FeCoPdNi [Pmmm] (uniaxial strain ∥ [010]: +3%, transverse dimensions constant) was studied in r2SCAN, where its theoretical band gap equals 0.00 eV.

WCrN [P4/nmm] (+1% [110] uniaxial strain) was studied in PBE, where its theoretical band gap equals 0.00 eV.

InGaO3 [R3c] was studied in PBEsol, where its theoretical band gap equals 1.44 eV. When InGaO3 (β-Ga2O3 type, C2/m) is measured, the band gap is 3.3 eV (approximate).

Ta3Si4C5Ge2 [Cm] was studied in SCAN, where its theoretical band gap equals 0.00 eV.

Within vdW-DF, NbWN2Br2 [Cm] is found to have a theoretical band gap of 0.00 eV.

hafnium germanate [P-4m2] was studied in SCAN, where its theoretical band gap equals 1.46 eV.

Within PBE0, tetragonal zirconium oxysulfide [P4/nmm] (-3% [110] uniaxial strain) is found to have a theoretical band gap of 2.14 eV.

WReS2Se2 [Pm] (+3% (001) biaxial strain) was studied in LDA, where its theoretical band gap equals 0.00 eV.

Within LDA, a sheet of Sn3SSe3Te2 is found to have a theoretical band gap of 0.00 eV.

HgSn2ZnO4 [P4/nmm] was studied in r2SCAN, where its theoretical band gap equals 0.00 eV.

wurtzite AlP [P63mc] (on the lattice of GaP) was studied in HSE06, where its theoretical band gap equals 2.71 eV. Experimentally, unstrained AlP (F-43m) has a band gap of 2.5 eV (300 K).

Within PBEsol, CdZnS2 [R3m] is found to have a theoretical band gap of 1.15 eV.

Within GW (G₀W₀@PBE), cassiterite (tin dioxide) is found to have a theoretical band gap of 1.74 eV. In the lab, it shows a band gap of 3.6 eV (tetragonal).

Within PBEsol, Cd2Hg6S5Se3 [P3m1] is found to have a theoretical band gap of 0.00 eV.

Within HSEsol, calcium titanate [P4mm] is found to have a theoretical band gap of 3.72 eV. Experimentally, CaTiO3 (perovskite) has a band gap of 3.5 eV (approximate value).

rock-salt aluminum arsenide was studied in HSE06, where its theoretical band gap equals 0.00 eV. In experiments on AlAs (cubic, F-43m), the band gap is 2.16 eV (indirect).

Within HSE06@PBE, HfSnS2Se2 [P3m1] (-3% (0001) biaxial strain) is found to have a theoretical band gap of 0.93 eV.

boron nitride [P-6m2] was studied in vdW-DF-cx, where its theoretical band gap equals 4.29 eV. Experiment gives BN (P-6m2) an optical gap of 6.04 eV (deep-UV cryogenic micro-photoluminescence of the exciton).

Within HSE06@PBE, AgLiS [Cmcm] (+1% (010) biaxial strain) is found to have a theoretical band gap of 2.34 eV.

Within GLLB-SC, a sheet of ZrSSe (-0.8% biaxial strain in its plane) is found to have a theoretical band gap of 1.32 eV.

Within LDA, BaSrSi4 [P2/m] is found to have a theoretical band gap of 0.00 eV.

Within HSE06@PBE, norsethite BaMgC2O6 [R-3m] (+2.25% (10-10) biaxial strain) is found to have a theoretical band gap of 6.15 eV.

Li8CoO6 [P63cm] was studied in PBEsol, where its theoretical band gap equals 0.47 eV.

A freestanding sheet of germanium selenide was studied in HSE06, where its theoretical band gap equals 3.03 eV.